DFT results

formula; space group; case; experimental value; functional; remark; result
rhombohedral BiAlO3; R3c; neutral vacancy on the O sublattice (V_O), supercell size: 40 atoms; -; mBJ; doubtful; theoretical widest gap near the Fermi level 1.569 eV
2H-SiC; P63mc; In substituting for Si, 1 in 18; undoped SiC (2H, P63mc): band gap 3.3 eV (indirect); DFT-HSE06; -; "theoretical widest gap near the Fermi level 2.944 eV; theoretical gap between filled and empty levels 0.000 eV"
MoSSe; Cm; neutral vacancy on the Se sublattice (V_Se) (site 2 of 3), supercell size: 27 atoms; MoSSe (P3m1): optical gap 1.68 eV (film, 1 layer, photoluminescence); HSE06@PBE; doubtful; theoretical widest gap near the Fermi level 0.853 eV
Ba3SrMo4O16; P1; -; -; HSE06@PBE; -; "theoretical widest gap near the Fermi level 5.794 eV; theoretical gap between filled and empty levels 5.794 eV"
MgZn3O4; P3m1; -; Mg0.25Zn0.75O (alloy, wurtzite, P63mc): band gap 3.8 eV (film, 300 K, optical absorption); HSE06@PBE; -; "theoretical widest gap near the Fermi level 2.894 eV; theoretical gap between filled and empty levels 2.894 eV"
BeZn2S3; P3m1; In substituting for Zn (site 2 of 2), 25% In; -; r²SCANh; -; "theoretical widest gap near the Fermi level 0.674 eV; theoretical gap between filled and empty levels 0.151 eV; net spin moment of the cell 0.995 μB; largest spin moment on one atom 0.248 μB"
SnGe5N8; Pm; -; -; r²SCAN+D3(BJ); -; "theoretical widest gap near the Fermi level 2.065 eV; theoretical gap between filled and empty levels 2.065 eV"
SnGeO4; Pnc2; neutral Ge-on-Sn antisite, 24-atom cell; -; DFT-HSE06; -; "theoretical widest gap near the Fermi level 2.880 eV; theoretical gap between filled and empty levels 2.880 eV"
α-Si3N4; P31c; N-site S (S_N) (site 3 of 4), substitution level 1/16; undoped Si3N4 (P31c): optical gap 5.6 eV (powder, diffuse reflectance edge); PBE+D3(BJ); -; "theoretical widest gap near the Fermi level 2.406 eV; theoretical gap between filled and empty levels 0.607 eV"
sulfohalite (Na6S2O8FCl); -; Na-site Ca (Ca_Na), substitution level 1/12; -; DFT-PBEsol; doubtful; theoretical widest gap near the Fermi level 4.481 eV
Sn4S7Se; R3m; Sn-site Sb (Sb_Sn) (next to 6 S), substitution level 1/8; -; DFT-PBE; doubtful: the moment doesn't fit the electron count, so bands are partly filled on this k-mesh; "theoretical widest gap near the Fermi level 0.218 eV; theoretical gap between filled and empty levels 0.000 eV"
GeSiO4; Cmmm; O-site F (F_O) (next to 2 Ge and 1 Si), substitution level 1/16; -; DFT (LDA); -; "theoretical widest gap near the Fermi level 2.025 eV; theoretical gap between filled and empty levels 0.000 eV"